Calculated properties

1. Y₃TaO₇ (C222₁, no. 20), -1% strain applied along the [010] axis: DFT (PBEsol) unit-cell parameter a 7.486 Å, b 10.33 Å, lattice constant c 7.418 Å, D_calc 6.478 g/cm³, mean NN distance 2.086 Å, minimum first-shell coordination distance d_min of Ta 1.926 Å [observed: Y3TaO7 (C2221): a = 7.424, b = 10.476, c = 7.452 Å (diffraction, on the paper's own axes)]
2. Sr4Co2O7 (Cmce): PBE+U unit-cell parameter a 12.53 Å, b 5.518 Å, lattice constant c 10.73 Å
3. SrBi (Cmcm, no. 63), under 3 GPa: DFT (PBEsol) unit-cell parameter a 4.700 Å, b 12.17 Å, lattice constant c 4.618 Å, D_calc 7.456 g/cm³, mean NN distance 3.310 Å, minimum first-shell coordination distance d_min of Sr 3.310 Å
4. In6N5P (P3m1): r2SCAN meta-GGA unit-cell parameter a 3.634 Å, lattice constant c 17.90 Å, D_calc 6.407 g/cm³, mean NN distance 2.197 Å
5. MnCr2S4 (C2/m), +1.2% uniaxial strain along [010]: DFT (PBEsol) unit-cell parameter a 12.39 Å, b 3.452 Å, lattice constant c 5.916 Å, D_calc 4.284 g/cm³, mean NN distance 2.350 Å, minimum first-shell coordination distance d_min of Mn 2.415 Å
6. Ti3Ta3C4Si2 (P3m1), +1.6% biaxial strain in the (0001) plane: DFT (PBE) unit-cell parameter a 3.178 Å, lattice constant c 17.54 Å, D_calc 8.558 g/cm³, mean NN distance 2.255 Å, minimum first-shell coordination distance d_min of Ta 2.180 Å, maximum distance from Ta to its first-shell neighbors 2.254 Å
7. InGaP₂ (P3m1, no. 156), under 6 GPa: DFT (PBE) unit-cell parameter a 3.933 Å, lattice constant c 6.528 Å, D_calc 4.682 g/cm³, mean NN distance 2.377 Å
8. K₂NaGaAs₂ (Ibam, no. 72), -3% biaxial strain parallel to (001): DFT (PBEsol) unit-cell parameter a 6.500 Å, b 14.33 Å, lattice constant c 6.649 Å, D_calc 3.439 g/cm³, mean NN distance 2.833 Å, minimum first-shell coordination distance d_min of Na 2.900 Å [observed: K2NaGaAs2 (Ibam): a = 6.733, b = 14.809, c = 6.574 Å (diffraction, on the paper's own axes); unstrained K2NaGaAs2 (Ibam): density 3.25 g/cm³ (X-ray density)]